Computed values

DFT-LDA run on AlAu₂BaZn in I4̄m2, no. 119, on the lattice of BaMgAu2Zn finished: density of states within about 0.2 eV of the Fermi level = 0.520 states/eV per atom
DFT (PBEsol) run on L21 Co₂GaTa, -3.6% biaxial strain in the (001) plane finished: net magnetic moment = 0.28 μB per atom
MACE-MPA-0 (machine-learned potential) run on CuAuSn in I4/mmm finished: lowest optical phonon at the zone centre (negative if imaginary) = 25.61 cm⁻¹
PET-MAD-S 1.6 (machine-learned potential) run on BaCdGa₃ in I4̄m2, no. 119 finished: elastic constant C44 = 41.11 GPa, Poisson's ratio (Hill average) = 0.222, longitudinal speed of sound in a polycrystal = 3.693 km/s, transverse speed of sound in a polycrystal = 2.207 km/s, elastic Debye temperature = 253.4 K
MS-B86bl run on YAgSeS in P3m1, +0.5% biaxial strain in the (0001) plane finished: energy relative to the unstrained cell = 0.317 meV/atom, mean in-plane stress, positive in tension = 0.494 GPa
PET-MAD-S 1.6 (machine-learned potential) run on InGa5N3As3 in P3m1 finished: elastic constant C44 = 39.25 GPa, Poisson's ratio (Hill average) = 0.309, Vickers hardness (empirical estimate) = 6.219 GPa, longitudinal speed of sound in a polycrystal = 5.061 km/s, transverse speed of sound in a polycrystal = 2.658 km/s, elastic Debye temperature = 342.0 K
hybrid DFT (HSE06) run on 211 MAX phase AlCTa₂, -3% biaxial strain in the (11-20) plane, other dimensions held finished: lowest optical phonon at the zone centre (negative if imaginary) = 74.24 cm⁻¹
SCAN run on As₂CSc₂Y₂ in I4/mmm, no. 139 finished: density of states within about 0.2 eV of the Fermi level = 0.819 states/eV per atom
DFT (PBEsol) run on FeLaMnSi₂ in F222, no. 22 finished: volume = 16.2 Å³ per atom
PET-MAD-S 1.6 (machine-learned potential) run on RbSbZn in P6̄m2, no. 187 finished: formation energy = -0.52 eV per atom
rSCAN run on AsBaH in P2₁/m, no. 11 finished: hole mass (harmonic mean over directions) = 0.316 m_e
DFT (PBEsol) run on YInO3 in Pnma, at 1.5 GPa finished: volume = 12.7 Å³ per atom [experimental value: YInO3 (P63cm) at ambient pressure: volume 13.86 Å³/atom (diffraction)]